DFT results

DFT-HSE06 gives Zn2Ba2O2SeTe in P3m1, trigonal a calculated smallest direct gap of 1.940 eV. Experimentally, unstrained Si (Cmcm) has a smallest direct gap of 1.39 eV (powder, optical absorption edge). DD-r²SCANH predicts that open-framework silicon (Si24) in Cmcm, orthorhombic (-1.6% uniaxial strain along [010]) has a calculated smallest direct gap of 1.095 eV. As measured, Se (P3221) has a smallest direct gap of 1.95 eV (at an unstated temperature). rVV10 gives Se in R-3 a calculated smallest direct gap of 1.062 eV. DFT-HSE06 predicts that Y2La2O4TeSe in Amm2, orthorhombic has a calculated smallest direct gap of 2.998 eV.